According to r²SCAN, AlIn$_3$P$_2$Sb$_2$ (Cm) has a hole conductivity effective mass (directional harmonic mean) of 0.126 m₀ and an E$_{mix}$ (ref. Al$_2$PSb and In$_2$PSb, both Cm) of 6.591 meV atom⁻¹. At the PET-MAD-S 1.6 (machine-learned potential) level, Zr$_5$TaAl$_3$C$_3$ (Cm) shows a largest normal-mode wavenumber at the simulation cell's Brillouin-zone center of 618.5 cm^-1 and an E$_{mix}$ (ref. Zr$_2$AlC and Ta$_2$AlC, both R3m) of -12.02 meV atom⁻¹. At the EV93 level, PbHg$_4$S$_3$Se$_2$ (C2/m) shows a density of states within about 0.2 eV of the Fermi energy of 0.097 states/eV per atom. At the LDA level, InBiSe (P21/m) shows an incompressibility of 24 GPa. According to r2SCAN+D3(BJ)-ATM, Ac$_2$Lu$_2$Te$_3$S$_3$ (Cm) has a hole conductivity effective mass (directional harmonic mean) of 0.508 m₀ and an E$_{mix}$ (ref. AcLuS$_3$ and AcLuTe$_3$, both Cmcm) of 46.21 meV atom⁻¹. According to HSE, ordered Si$_{0.5}$Ge$_{0.5}$ (P6$_3$mc) has a theoretical minimum direct energy gap of 1.311 eV. At the MS1 level, Hg$_3$PbS$_4$ (P$\bar{4}$3m) shows a CBM effective mass of 0.50 m₀. At the HSE level, Mg$_3$MoP$_4$ (Pmn2$_1$) shows an atomic volume of 23.6 A^3/atom. Experimentally, GaP (F-43m) has a volume of 20.24 Å³/atom (diffraction). At the GGA-PBEsol level, zinc blende GaP shows an atomic volume of 20.1 A^3/atom. According to PBEsol0, LiTlZrF$_6$ (P312) has a theoretical minimum direct energy gap of 7.695 eV. At the r²SCAN level, Ti$_4$IrAg (P4/mmm) shows an atomic volume of 16.3 A^3/atom. At the rVV10 level, MoN2F4 (P-1) (-0.8% uniaxial strain along [100]) (remark: without LO-TO splitting) shows a highest phonon wavenumber at q = 0 (without LO–TO splitting) of 2321 cm^-1. At the vdW-DF2 level, tetrataenite (NiFe) (under biaxial strain of +1.5% in the (110) plane, other dimensions fixed) (remark: without LO-TO splitting) shows a highest phonon wavenumber at q = 0 (without LO–TO splitting) of 238 cm^-1. At the GGA-PBEsol level, ScBi$_2$SbS$_6$ (P1) (ε_[001] = +1.2%, uniaxial) shows a theoretical electronic band gap of 1.46 eV. At the r²SCAN level, CrGaNbVO$_8$ (Cm) shows an atomic volume of 12.0 A^3/atom. According to r²SCAN, W$_8$NbMo (P$\bar{1}$) has an atomic volume of 16.1 A^3/atom. According to r²SCAN, alpha′-Ag$_3$In (Pm$\bar{3}$m) (under +1.12% shear between [001] and [110]) has a lowest ω$_{opt}$(Γ) (< 0 if imaginary) of 88.92 cm^-1. According to DD-RSH-CAM, BaHgO$_2$ (P6$_3$/mmc) has a theoretical minimum direct energy gap of 5.503 eV. According to SCAN0, FrCsAt$_2$ (P4/mmm) (ε$_{biax}$ = +1.6% in the (001) plane) has a theoretical minimum direct energy gap of 4.415 eV. At the r²SCAN level, Pb$_3$Sn$_2$SeTe$_4$ (I4mm) shows a lowest ω$_{opt}$(Γ) (< 0 if imaginary) of -41.31 cm^-1. According to r²SCAN, CrFe$_4$Ni (F$\bar{4}$3m) has a net spin moment of 2.56 μB per atom. According to SOGGA11, ordered MgSe$_{0.5}$Te$_{0.5}$ (R$\bar{3}$m) (ε_[1$\bar{1}$00] = -0.5%, uniaxial) has a lowest ω$_{opt}$(Γ) (< 0 if imaginary) of 88.07 cm^-1. According to LDA, B3P2N (Cmcm) (remark: doubtful: the cell and its end members may not have kept one structure) has an E$_{mix}$ (ref. BN and BP, both P63/mmc) of 131.1 meV atom⁻¹. According to GGA-PBEsol, AgIn$_2$BiS$_2$ (I$\bar{4}$m2) has an incompressibility of 50 GPa. According to r²SCAN, ordered Mg$_{0.75}$Cd$_{0.25}$ (Fm$\bar{3}$m) (remark: without LO-TO splitting) has a highest phonon wavenumber at q = 0 (without LO–TO splitting) of 243 cm^-1. At the r2SCAN+SOC level, YPt$_2$Zn$_3$ (Imm2) shows a theoretical electronic band gap of 0.00 eV. According to MACE-MPA-0 (machine-learned potential), CrPb$_4$ (Im$\bar{3}$m) (remark: not the ground state) has a formation energy of 0.36 eV/atom. According to r²SCAN, InGa$_3$BAs$_5$ (R3m) (same cell size and shape as InGa$_3$BP$_5$) has a density of states within about 0.2 eV of the Fermi energy of 0.024 states/eV per atom. At the AM05 level, BaCa$_2$O$_3$ (Immm) (same cell size and shape as BaSr$_2$O$_3$) shows a lowest ω$_{opt}$(Γ) (< 0 if imaginary) of -152.4 cm^-1. According to r2SCAN+D3(BJ), SbBiTeSe$_2$ (Cm) has an a-axis lattice constant of 14.86 angstrom, a unit cell dimension b of 4.140 angstrom, a unit-cell parameter c of 9.891 angstrom, a crystal density of 6.753 g/cm³, an average nearest-neighbor distance ⟨d$_{NN}$⟩ of 2.807 angstrom and an angle β between the conventional lattice vectors a and c of 94.93 deg. At the GGA-PBEsol level, Zr$_2$As$_2$O (C2/m) shows an atomic volume of 19.1 A^3/atom. According to LDA, Ag$_2$GaScS$_4$ (I$\bar{4}$) has an elastic stiffness coefficient c$_{33}$ of 97.14 GPa, an elastic stiffness coefficient c$_{44}$ of 15.42 GPa, a Poisson's ratio (Voigt–Reuss–Hill average) of 0.419, a longitudinal wave speed c$_L$ in a polycrystal of 4.640 km s⁻¹, an aggregate shear-wave velocity V$_S$ of 1.735 km s⁻¹ and a Debye temperature from elastic constants of 210.9 K.